Calculated properties

Compound; Symmetry; System; Method; Remark; Result; experiment
C10H12N2O8S2; P-1; under 2 GPa; r2SCAN+D3(BJ); -; "maximum first-shell bond length around hydrogen 1.080 angstrom; relative volume change -8.821 %"; -
iron monosilicide; F-43m; -; LDA; -; total magnetic moment per atom 0.0 μ_B/atom; FeSi (phase not stated): saturation moment per atom 0.1 μB (5 K, disordered alloy, per Fe atom, magnetisation measurements)
Cs2TiF2I4; C2/m; -; GGA-PBEsol; -; "median of the energy distribution of optical transitions 5.418 eV; directionally averaged hole effective mass (harmonic mean) 0.879 mₑ"; -
Ga2Al3AsSb4; Cm; uniaxial [010] strain of +2%; sX-LDA; -; computed VBM–CBM gap 0.7 eV; -
Pt5NiPdSi2; I-4m2; under biaxial strain of +0.5% in the (001) plane; r²SCAN; -; cell volume per atom 16 Å³/atom; -
2H-copper gallium oxide; -; uniaxial [0001] strain of +1%; GGA-PBEsol; without LO-TO splitting; highest optical phonon frequency at Γ 731 cm^-1; unstrained CuGaO2 (rhombohedral delafossite, R-3m): highest zone-centre phonon 729 cm⁻¹ (Raman spectroscopy)
Ga6AlN2As5; Cm; -3.6% uniaxial strain along [010]; GFN1-xTB (tight binding); -; cell volume per atom 20 Å³/atom; -
NiTa2Cl12; P-1; uniaxial [100] strain of -3.6%; r2SCAN+rVV10; -; cell volume per atom 23 Å³/atom; -
BaIn2B2O7; Cmcm; -; SevenNet-l3i5 (machine-learned potential); -; "isotropic shear modulus μ (Hill approximation) 17.01 GPa; Young's modulus (Voigt–Reuss–Hill average) 47.10 GPa; Poisson's ratio from the Hill-averaged bulk and shear moduli 0.384; speed of sound (longitudinal, polycrystalline) 4.390 km s⁻¹; vt (polycrystal) 1.903 km s⁻¹; elastic Debye temperature θD 261.0 K"; -
CoNiHf3Si4; Cm; -; PET-OMat-S (machine-learned potential); -; lowest zone-centre optic mode frequency (negative when imaginary) 83.86 cm^-1; -
Ti3MoAl2; P-3m1; uniaxial [0001] strain of +0.75%; GGA-PBEsol; -; "total energy per atom referenced to zero strain 0.671 meV atom⁻¹; uniaxial normal stress (compression negative) 1.830 GPa"; -
Lu2GeBr2; P-3m1; -; r2SCAN+D3(BJ); -; cell volume per atom 27 Å³/atom; -
tellurium tetrabromide; I4_1/amd; -; PBEsol+D3(BJ); -; computed VBM–CBM gap 2.3 eV; -
RbLiH2Br2Cl2; C2; -2.4% uniaxial strain along [010]; HSE; -; computed VBM–CBM gap 5.6 eV; -
TiMoS2Te2; P-6m2; -; SCAN; doubtful: it includes the strain energy of another functional's geometry; formation enthalpy -0.7 eV per atom; -
HfV2NiSi2; R-3m; -; r²SCAN; -; cell volume per atom 16 Å³/atom; -